When TiAu3In2 in P4/mmm is calculated with AM05, the magnetization M is 0.12 μB/atom. When iron monotelluride in #194 (cell parameters taken from PdTe) is calculated with HISS (remark: without LO-TO splitting), the top zone-centre optical mode is 213 1/cm. When Br1 Cl2 K1 in #194 is calculated with r²SCAN, the atomic volume is 40.2 Å^3/atom. We ran GGA-PBEsol on As5 Ga3 In4 Sb2 in #160 and found that its incompressibility is 55 GPa. We ran r2SCAN+SOC on intermetallic Ti2W in #139 and found that its electronic DOS in a window of about ±0.2 eV centered on the Fermi energy is 1.584 states/eV per atom and its Fermi-surface average of vF is 2.663 10⁵ m/s. When caesium calcium iodide in #63 is calculated with LAK, the calculated band gap is 3.96 eV. When Y2In2GaN5 in R-3m is calculated with r²SCAN, the average electron effective mass is 0.17 m_e. When Cu8Ag in I4/mmm is calculated with PET-OMat-S (machine-learned potential), the atomic volume is 12.5 Å^3/atom. When alpha-titanium is calculated with GGA-PBEsol (remark: doubtful), the intrinsic resistivity at 300 K is 53.4 uOhm cm. When Ti (P63/mmc) is measured, the resistivity is 42 μΩ cm (α hcp). When Sc3B4 (scandium boride) in #71 is calculated with SG4, the atomic volume is 11.7 Å^3/atom. When ordered Hg0.75Zn0.25S in #121 is calculated with optB88-vdW, the atomic volume is 25.0 Å^3/atom. When TiRhGe (titanium rhodium germanide) in #194 is calculated with PET-OMAD-S (machine-learned potential) (remark: without LO-TO splitting), the top zone-centre optical mode is 295 1/cm. When MgPbGeO4 in Pmc21 (on the lattice of CdPbGeO4) is calculated with HSE, the calculated band gap is 0.84 eV. When HfIr2Si2 (hafnium iridium silicide) in #139 is calculated with r2SCAN+rVV10, the atomic volume is 15.2 Å^3/atom. We ran r²SCAN on 4H-SiC in P63mc (remark: without LO-TO splitting) and found that its top zone-centre optical mode is 928 1/cm. Experiment gives SiC (3C (zinc blende), F-43m) a highest zone-centre phonon of 797.5 cm⁻¹ (292 K, FTIR reflectance). When ordered Rb0.5Na0.5ZnSb in #164 is calculated with r²SCAN, the lattice thermal conductivity (κxx + κyy + κzz)/3 at 300 K is 1.937 W/m·K, the lattice thermal conductivity perpendicular to the c axis at 300 K is 2.641 W/m·K, the c-axis phonon thermal conductivity κph at T = 300 K is 0.530 W/m·K and the direction-averaged lattice contribution to the thermal conductivity at 300 K with every element isotopically pure is 1.959 W/m·K. When Ge3 S4 Se2 in #156 is calculated with r2SCAN+D3(BJ), the lowest ω_opt(Γ) (< 0 if imaginary) is 22.30 1/cm. When orthorhombic perovskite barium titanium oxide (applied [010]–[001] shear of +4.5%) is calculated with optPBE-vdW, the strain energy per atom is 1.570 meV atom⁻¹ and the shear stress σs is 0.634 GPa. When ordered Hg0.5Cd0.5Se0.25Te0.75 in #42 is calculated with optPBE-vdW, the calculated band gap is 0.00 eV. We ran HSE on Cs2TlIrCl6 (cesium thallium iridium chloride) in #225 and found that its atomic volume is 31.6 Å^3/atom. We ran GGA-PBEsol on TiTaCu2 in Pmmm (on the lattice of TiTaAl2) and found that its electronic DOS in a window of about ±0.2 eV centered on the Fermi energy is 1.103 states/eV per atom and its Fermi-surface average of vF is 3.648 10⁵ m/s. We ran GGA-PBEsol on SrCaBr2 in R-3m (+3% uniaxial strain along [1-100]) (remark: without LO-TO splitting) and found that its top zone-centre optical mode is 156 1/cm. When ordered In0.2Al0.8Sb in #119 (-0.8% (001) biaxial strain) is calculated with PET-OMAD-S (machine-learned potential), the atomic volume is 29.9 Å^3/atom. When KGaSe2 (potassium gallium selenide) in #122 is calculated with MS-PBEl, the enthalpy of formation is -0.94 eV per atom.